DFT results

Calculations on tetradymite (Bi2Te2S) with r²SCAN+D3(BJ) yield a computed widest gap near the Fermi level of 0.611 eV and a computed gap between filled and empty levels of 0.611 eV. When it is measured, the band gap is 0.22 eV (polycrystal, from the Seebeck coefficient against temperature). With GGA-PBEsol, we obtain for a neutral H interstitial in Y8GeAs3Te3 (space group R-3m) (30-atom cell, from the pure elements) a defect formation energy of -0.64 eV. Calculations on Zr substituting for Hf (site 2 of 2) in Hf4GaGeC2 (space group P-6m2) (1 in 16) with r2SCAN meta-GGA yield a substitution energy of 0.00 eV. With MS-PBEl, we obtain for VPt2Pd6 intermetallic (space group Fmmm) (remark: doubtful: it includes the strain energy of another functional's geometry) an energy of formation of -0.24 eV per atom.